{"compound": "LuTiSi", "space_group": "I4/mmm", "method": "DFT (PBEsol)", "formation energy per atom [eV/atom]": -0.67}
{"compound": "Ca2MgSc2HfO8 (010) surface", "space_group": "#14", "method": "r2SCAN meta-GGA", "specific surface energy [J/m²]": 1.28}
{"compound": "YInTe2", "space_group": "#194", "method": "r²SCAN+rVV10", "average volume per atom [Å^3/atom]": 33.4}
{"compound": "LaGd5Al6O18", "space_group": "#150", "method": "r2SCAN meta-GGA", "remark": "the magnetic order is undecided", "magnetization M [μB/atom]": 0.23}
{"compound": "Cu2VBr5", "space_group": "I4/m", "method": "r2SCAN meta-GGA", "density ρ [g/cc]": 5.00, "energy relative to competing phases [meV per atom]": 77, "electronic DOS g(EF) [per eV per atom]": 0.55}
{"compound": "K2PdC2", "space_group": "P-3m1", "method": "HSE06 hybrid DFT", "computed smallest direct band-gap energy Eg,dir [eV]": 2.29, "experiment": "smallest direct gap 2.55 eV (powder, diffuse reflectance)"}
{"compound": "SiSe2", "space_group": "#122", "method": "r2SCAN meta-GGA", "density ρ [g/cc]": 1.96, "energy relative to competing phases [meV per atom]": 26, "cohesion energy [eV/atom]": 3.74, "experiment": "SiSe2 (phase not stated): density 3.665 g/cm³, cohesive energy 3.61 eV per atom (heats of formation)"}
{"compound": "Hg2PdSb2F18", "space_group": "#147", "method": "r²SCAN+rVV10", "formation energy per atom [eV/atom]": -2.06}
{"compound": "BaMgTe2", "space_group": "#43", "method": "r²SCAN+rVV10", "magnetization M [μB/atom]": 0.00}
{"compound": "NiGeTe (100) surface", "space_group": "#198", "system": "spin-paired calculation", "method": "r2SCAN meta-GGA", "E_vac − EF [eV]": 4.68}
{"compound": "E-type Gd2Si2O7", "space_group": "#62", "system": "ion: Cu, by: interstitial, directions: 1", "method": "a search for hops corrected in HSE06 (with a learned potential, which alone relaxed some or all structures)", "HSE06 diffusion barrier for interstitial copper along the most favourable path [eV]": 1.68}
{"compound": "NaSr5Mn6O18", "space_group": "P63/mcm", "method": "r2SCAN meta-GGA", "average volume per atom [Å^3/atom]": 11.5}
{"compound": "Li2Mg3Ni", "space_group": "#164", "method": "r2SCAN meta-GGA", "shear modulus μ [GPa]": 26, "Young's modulus [GPa]": 65}
{"compound": "TiWFe4Al2", "space_group": "#123", "method": "r2SCAN meta-GGA", "average volume per atom [Å^3/atom]": 12.1}
{"compound": "Be5Ge2Si3N10", "space_group": "#4", "method": "r2SCAN meta-GGA", "formation energy per atom [eV/atom]": -1.14}
{"compound": "KNaAl2Te2S2 (001) surface", "space_group": "#15", "method": "band alignment in G0W0 (on r²SCAN's bands)", "G0W0 ionization potential [eV]": 6.64, "E_vac − E_CBM (G_0W_0) [eV]": 2.39, "CBM energy above the H⁺/H₂ redox level at pH 7 (G₀W₀) [eV]": 1.64, "hole driving force for water oxidation (G0W0, pH 7) [eV]": 1.38, "limiting overpotential available for splitting neutral water at the most stable facet from one-shot GW [eV]": 1.38}
{"compound": "Ba15GdMgSc15O40", "space_group": "#1", "method": "r2SCAN meta-GGA", "formation energy per atom [eV/atom]": -3.40}
{"compound": "Ge3I4Br2", "space_group": "P-3m1", "method": "r²SCAN+D4", "formation energy per atom [eV/atom]": -0.38}
{"compound": "Sr2NiO4 (012) surface", "space_group": "#62", "method": "r2SCAN meta-GGA", "remark": "perhaps lowered by a distortion", "specific surface energy [J/m²]": 0.77}
{"compound": "AgIrO3", "space_group": "Pn-3", "system": "(100) surface", "method": "r2SCAN meta-GGA", "E_ads(O) from r2SCAN [eV]": 0.82, "r2SCAN Ead(OOH) [eV]": 2.44, "difference in adsorption energy (O minus OOH) at the r2SCAN level [eV]": -1.62}
{"compound": "KLaCo3Ge3", "space_group": "#129", "method": "r²SCAN+rVV10", "density ρ [g/cc]": 6.25, "energy relative to competing phases [meV per atom]": 74, "cohesion energy [eV/atom]": 4.38, "electronic DOS g(EF) [per eV per atom]": 0.48}
{"compound": "Na6CrO4(O2)2", "space_group": "#157", "method": "r2SCAN meta-GGA", "bulk modulus [GPa]": 49}
{"compound": "Be2AuAlTe4", "space_group": "#121", "method": "HSE06+D3", "average volume per atom [Å^3/atom]": 24.8}
{"compound": "AgFeO3", "space_group": "Pnma", "system": "element: O", "method": "r²SCAN+U", "surface oxygen vacancy formation energy [eV]": -0.14}
{"compound": "La3Ge2", "space_group": "#148", "method": "r2SCAN meta-GGA", "shear modulus μ [GPa]": 26.4, "Young's modulus [GPa]": 67.7}
{"compound": "Ni5PtN2", "space_group": "#65", "method": "r2SCAN meta-GGA", "bulk modulus [GPa]": 233}
{"compound": "CsSeH", "space_group": "P21/m", "method": "HSE06 hybrid DFT", "computed smallest direct band-gap energy Eg,dir [eV]": 3.66, "computed band-gap energy (incl. SOC) [eV]": 3.53, "density ρ [g/cc]": 3.34, "energy relative to competing phases [meV per atom]": -80}
{"compound": "Ta5Ag (100) surface", "space_group": "#65", "method": "r2SCAN meta-GGA", "specific surface energy [J/m²]": 2.37}
{"compound": "Fe3Co4Ni16B6", "space_group": "#216", "method": "r2SCAN meta-GGA", "magnetization M [μB/atom]": 0.67}
{"compound": "Rb2MoO4", "space_group": "#62", "method": "DFT (PBEsol)", "formation energy per atom [eV/atom]": -2.13, "experiment": "Rb2MoO4 (C2/m): formation enthalpy -1493.7 kJ/mol"}
{"compound": "LuY12Mg45", "space_group": "#160", "method": "r2SCAN meta-GGA", "magnetization M [μB/atom]": 0.00}
{"compound": "LaNb3O9", "space_group": "Pna21", "method": "r2SCAN meta-GGA", "average volume per atom [Å^3/atom]": 12.2}